Compound; Symmetry; measured; Functional; Remark; Result
YZrO2N; C2/m; -; r²SCAN; -; computed minimum vertical gap between the valence and conduction bands 2.54 eV
InZnCdLiTe4; I-4, no. 82; -; HSE06; -; "computed minimum vertical gap between the valence and conduction bands 2.05 eV; crystallographic density D_x 5.18 g cm⁻³; energy relative to competing phases 2 meV atom⁻¹"
Ni3AgAs3; Pm; -; r²SCAN+rVV10; -; volume per atom 15 Å^3/atom
Bi2Ag3Rb2Cs; R-3m, no. 166; -; HSE06; -; computed band gap E_g 1.6 eV
Al9Fe2Ba; P6/mmm, no. 191; bulk modulus 75 GPa (295 K, synchrotron powder XRD to 7 GPa); r²SCAN; -; bulk modulus B 79 GPa
SnGd2O5; Cm, no. 8; -; r²SCAN+rVV10; the magnetic order is undecided; "largest atomic magnetic moment 6.86 Bohr magnetons; volume magnetization μ_0M 0.00 T; magnetic energy difference ΔE = E_other − E_FM (lowest-energy other order) -2 meV per magnetic atom"
In2N; P4/nmm, no. 129; -; r²SCAN; -; magnetic moment per atom 0.0 μ_B/atom
TiEuPrO4; Cc, no. 9; -; PET-OMat, harmonic, on a structure that the potential relaxed and DFT didn't; -; "lowest Γ-point optical phonon frequency from a machine-learned potential (negative if imaginary) 56 cm^-1; ω_max(Γ) (MLIP, no LO-TO splitting) 596 cm^-1; phonon ω_min over cell-doubling q (ML potential, < 0 if imaginary) 36 cm^-1; most negative phonon frequency (MLIP, 0 if no imaginary modes) 0 cm^-1; upper limit of the phonon spectrum predicted by an ML potential 596 cm^-1; first moment of the normalised phonon DOS from a machine-learned potential 264 cm^-1"